We ran r²SCAN+rVV10 on the sodium indium gallium iodide NaInGa2I4 in P2/m, #10 and found that its volume is 35.9 A^3/atom.
We ran r2SCAN on the Mg-Zn-In compound Mg4Zn2In in R-3m, #166 and found that its volume is 20.7 A^3/atom.
We ran r2SCAN on the yttrium gallium germanide YGa2Ge2 in P-3m1, #164 and found that its volume is 21.1 A^3/atom.
We ran r²SCAN+U+rVV10 on MnICl3 in P21/c and found that its volume is 27.4 A^3/atom.
We ran r2SCAN on the terbium rhenium boride TbReB4 in Pbam, #55 and found that its volume is 10.4 A^3/atom.
We ran r2SCAN on the Ba-Mg-Pd-Ga compound BaMgPdGa2 in Imm2, #44 and found that its volume is 22.9 A^3/atom.
In the lab, Nd4MnOSe6 (P63mc) shows a volume of 22.90 Å³/atom (diffraction). We ran r2SCAN on Nd4MnOSe6 in P63mc and found that its volume is 23.7 A^3/atom.
When the Y-Rh-Ir-Ga compound Y2RhIrGa4 in Amm2, #38 is calculated with r2SCAN, the volume is 18.2 A^3/atom.